First-principles data

When Ag2 Ba1 Nb1 S4 [I222] is calculated with GGA-PBEsol, the electronic DOS in a window of about ±0.2 eV centered on the Fermi energy is 0.751 states/eV per atom.
We ran r²SCAN on tetragonal germania (+2% uniaxial strain along [110], other dimensions held) (remark: without LO-TO splitting) and found that its highest-frequency Γ mode without LO–TO splitting is 834 1/cm. When unstrained GeO2 (rutile-type, P42/mnm) is measured, the highest zone-centre phonon is 873 cm⁻¹ (300 K, micro-Raman spectroscopy).
We ran r²SCAN on V3 W5 [Im3̄m] (+1.5% biaxial strain in the (110) plane) and found that its cell volume per atom is 15.1 Å^3/atom.
We ran HSE on Cd2 Hg3 S3 Se2 [Imm2] (-1.2% biaxial strain in the (001) plane) and found that its calculated band gap is 0.71 eV.
When Al1 Cd1 Cu1 Te3 [Cm] is calculated with WC, the enthalpy of formation is -0.29 eV per atom.
We ran PET-MAD-S 1.6 (machine-learned potential) on Bi1 Cd1 Na1 [F4̄3m] (remark: without LO-TO splitting) and found that its highest-frequency Γ mode without LO–TO splitting is 162 1/cm.
When Ge1 Li1 Ru1 Ta1 [F4̄3m] is calculated with PET-MAD-S 1.6+D3(BJ) (machine-learned potential), the cell volume per atom is 13.9 Å^3/atom.
When Fe1 Ni1 Pt1 [I4mm] (+1.6% biaxial strain in the (110) plane) is calculated with MS1, the cell volume per atom is 12.7 Å^3/atom.
We ran vdW-DF3-opt1 on H1 S1 Se1 Y1 [Pm] and found that its average electron effective mass is 1.03 m_e.
We ran SevenNet-0+D3(BJ) (machine-learned potential) on zircon-type lutetium orthovanadate [I4₁/amd] (+2.4% biaxial strain in the (001) plane) and found that its strain energy Es is 10.89 meV atom⁻¹ and its mean in-plane stress σ∥ (positive = tensile) is 5.402 GPa.
We ran r²SCAN on B1 quicklime (+0.8% uniaxial strain along [110]) and found that its cell volume per atom is 13.8 Å^3/atom. Measurements on unstrained CaO (Fm-3m) find a volume of 13.92 Å³/atom (300 K, diffraction).
We ran HSE on Al1 As1 P1 Tl1 [P3m1] (on the lattice of InAlPAs) and found that its calculated lowest direct band-gap energy E_dir is 0.656 eV.